| Formula | Space group | Case | Theory | Result | experiment |
|---|---|---|---|---|---|
| zinc cyanamide | No. 122 | -1% [110] uniaxial strain | r2SCAN+D3(BJ)-ATM | theoretical bandgap 3.9 eV | unstrained ZnCN2 (I-42d): band gap 4.32 eV (indirect gap) |
| zinc blende Sn0.5Ge0.5 | - | +1.5% (001) biaxial strain | r²SCAN | density of electronic states g(E) within roughly 0.2 eV on either side of the Fermi level 0.019 states/eV per atom; strain-induced change in total energy 3.683 meV per atom; average in-plane normal stress (+ tensile, − compressive) 1.340 GPa | - |